First-principles data

Formula, Space group, System, Functional, Volume [Å³ per atom], experimental value
GeHf3C3Sn, R3m, -, PBE, 18, -
PdTe2, Pa-3, at 1 GPa, PET-MAD-S 1.6 (machine-learned potential), 25, "PdTe2 (P-3m1) at ambient pressure: volume = 23.90 Å³/atom (113 K, diffraction)"
CdZnSSe, P3m1, -, PBEsol, 24, -
Nb2WMo, Pmm2, under 4 GPa, WC, 16, -
WMoSSe3, P3m1, -, rVV10, 21, -
Cs4BiNbCl12, R-3m, -, r2SCAN, 33, -
GeSb2Se2Te2, Imm2, -, PBEsol, 28, -
Pt8Bi2Te, P4/mmm, under 3 GPa, PBEsol, 18, -
Ga2NAs, Cm, -0.5% isotropic strain within the (001) plane, PBEsol, 16, -
HgZnSSe, R3m, -, LDA, 23, -
Hf2MoRu3Si3, Amm2, -, PET-OMAD-S (machine-learned potential), 15, -
CoFe2CrO6, C2/m, -, PBE+U, 11, -